Simulation summary

DFT (r2SCAN) gives ScTaNi2Al2 (C2/m) an atomic volume of 14.6 Å³/atom.

DFT (r2SCAN) predicts that V5CuB6 (Amm2) has an atomic volume of 9.0 Å³/atom.

DFT (r2SCAN) gives Na3CuTa4O12 (P4_2/nmc) an atomic volume of 11.4 Å³/atom.

DFT (r2SCAN) gives DyScP2 (R-3m) an atomic volume of 20.7 Å³/atom.

DFT (r2SCAN) gives LuRu2Ga (Fm-3m) an atomic volume of 15.7 Å³/atom.

DFT (r2SCAN) gives Ta3CoB5 (Amm2) an atomic volume of 9.9 Å³/atom.

vdW-DF-cx gives MgHf2N2 (P-3m1) an atomic volume of 13.5 Å³/atom.

DFT (r2SCAN) gives Er2MgIr3 (P4/mmm) an atomic volume of 17.7 Å³/atom.

r2SCAN+rVV10 gives Hf5NiSb3 (P6_3/mcm) an atomic volume of 19.7 Å³/atom.

DFT (r2SCAN) gives ErSi (Cmcm) an atomic volume of 20.8 Å³/atom. As measured, ErSi (Cmcm) has a volume of 20.49 Å³/atom (diffraction).

DFT (r2SCAN) predicts that Ti3TaN (Pm-3m) has an atomic volume of 14.4 Å³/atom.

DFT (r2SCAN) predicts that Nb9AuIn (I4mm) has an atomic volume of 18.3 Å³/atom.